Simulation summary

half-Heusler MnPtSn [F-43m]
functional: PET-OMat-S (machine-learned potential)
mean atomic volume: 20 Å^3/atom
lab value: volume = 20.47 Å³/atom (diffraction)

SnSi2N4 [Pm]
functional: DFT (PBEsol)
effective mass of electrons: 0.38 m0

Sc3SeS2 [Immm], (1 0 0) surface plane, film 7.4 angstroms in thickness
functional: DFT (r2SCAN)
workfunction: 3.1 eV

MgCdPbHgSe4 [I-4]
functional: vdW-DF3-opt1
remark: doubtful: it includes the strain energy of another functional's geometry
ΔE_f: -0.6 eV/atom

Hf3Rh2Al3 [P-62m]
functional: TM
DOS within ~0.4 eV of E_F: 0.502 states/eV per atom

GaAlS2Se [Cm], (0 1 0) surface plane, film 11.2 angstroms in thickness
functional: WC
electron affinity: 3.9 eV

Y3Sc7 [C2/m]
functional: DFT-LDA
DOS within ~0.2 eV of E_F: 1.884 states/eV per atom

ordered Pd2NiSi3.5Ge0.5 [Cm]
functional: HSE12s
DOS within ~0.4 eV of E_F: 0.249 states/eV per atom

FrCs3CuBr3 [Amm2]
functional: DFT (PBEsol)
mean electronic dielectric constant ε_∞: 3.126
long-wavelength index of refraction (isotropic average): 1.768

Ba4Rh2AgAuN2 [I4/mmm]
functional: PET-OMat-S (machine-learned potential)
ΔE_f: -0.5 eV/atom

Y8FeGa2 [C2/m], (1 1 0) surface plane, film 9.5 angstroms in thickness
functional: DFT (PBEsol)
theoretical E_g: 0.0 eV

Ag3In2GaSe6 [C2], cadmium replacing indium (CdIn) (site 1 of 3), sublattice concentration 1/4
functional: DFT (r2SCAN)
substitution energy: 0.8 eV

AuAg2 [I4/mmm], Pt substituting for Ag, 1 in 18
functional: DFT (r2SCAN)
remark: doubtful
DOS within ~0.4 eV of E_F: 0.238 states/eV per atom

TiMo2Al [F-43m], (1 1 0) surface plane, film 6.6 angstroms in thickness
functional: hybrid DFT (HSE06)
DOS within ~0.2 eV of E_F: 0.476 states/eV per atom

AuCuF6 [P2_1/c], (1 1 0) surface plane, film 8.6 angstroms in thickness
functional: DFT (r2SCAN)
workfunction: 7.8 eV

ZrOsAs [P31m]
functional: MS-B86bl
remark: doubtful: the cell's symmetry or starting geometry may have kept it from a lower structure
DOS within ~0.4 eV of E_F: 0.475 states/eV per atom

Co9B2Ge4 [I-42m], neutral B vacancy, 30-atom cell, from the pure elements
functional: DFT (PBEsol)
energy of formation: 2.2 eV

TiAu4 [I4/m], (100) surface, 12.9 Å film
functional: r2SCAN+SOC
remark: doubtful: it includes the strain energy of another functional's geometry
surface energy: 1.7 J m⁻²

Ti4AuGa3 [P4/mmm]
functional: DFT (r2SCAN)
mean atomic volume: 16 Å^3/atom

Pt2Cu5Ge [Pbam], neutral Cu-on-Pt antisite, 32-atom cell, from the pure elements
functional: DFT (PBEsol)
energy of formation: 0.9 eV

Sc3ZrGe2C2 [P3m1], titanium replacing scandium (TiSc) (site 1 of 3), sublattice concentration 1/12
functional: PET-OMAD-S (machine-learned potential)
substitution energy: -0.4 eV

Y2Sc5InN8 [P4/mmm], neutral Y vacancy (site 2 of 2), 32-atom cell, from the pure elements
functional: DFT (r2SCAN)
energy of formation: 9.6 eV

LaSc2In3 [P4/mmm], Ta substituting for Sc, 1 in 8
functional: DFT (PBEsol)
DOS within ~0.4 eV of E_F: 0.876 states/eV per atom

MnCO3 [P2/c], (0 0 1) surface plane, film 11.6 angstroms in thickness
functional: vdW-DF-C09
remark: not the ground state
theoretical E_g: 1.9 eV

MgAu4CuAl2 [R-3m]
functional: DFT (r2SCAN)
mean atomic volume: 16 Å^3/atom

MgPdAuZn [F-43m], (1 1 0) surface plane, film 8.8 angstroms in thickness
functional: DFT (PBEsol)
workfunction: 4.4 eV

beta-MgMoO4 [C2/m], Hf substituting for Mo (site 1 of 2), 1 in 4
functional: sX-LDA
remark: doubtful
theoretical largest gap near E_F: 1.817 eV
lab value: MgMoO4 (C2/m): optical gap = 4.97 eV (the energy at which the edge's Urbach tails converge, from 100 to 500 K, by optical absorption, on a single crystal)

Zr3RhGa5 [P-62m]
functional: DFT (PBEsol)
DOS within ~0.2 eV of E_F: 0.385 states/eV per atom
Voigt–Reuss–Hill shear modulus: 75.18 GPa
polycrystalline Young's modulus (Hill): 191.1 GPa
elastic modulus C11: 213.8 GPa
elastic modulus C12: 92.30 GPa
elastic modulus C13: 105.3 GPa

ordered Hf0.75Zr0.25C [P4/mmm], tantalum replacing hafnium (TaHf) (site 1 of 2), sublattice concentration 1/12
functional: DFT (PBEsol)
DOS within ~0.4 eV of E_F: 0.157 states/eV per atom

Hg3PI3 [Pm], thallium replacing mercury (TlHg) (2-fold site), sublattice concentration 1/12
functional: hybrid DFT (HSE06)
theoretical ε(lowest unoccupied) − ε(highest occupied): 0.693 eV
net spin magnetic moment per cell: 1 Bohr magnetons
largest atomic spin magnetic moment: 0.228 Bohr magnetons

Pt8In [I4/mmm], (0 0 1) surface plane, film 3.9 angstroms in thickness
functional: mBEEF
workfunction: 5.7 eV

Sc3Ir2Co [P-3m1], (10-10) surface plane, film 7.7 angstroms in thickness
functional: hybrid DFT (HSE06)
net magnetization: 0.2 μB/atom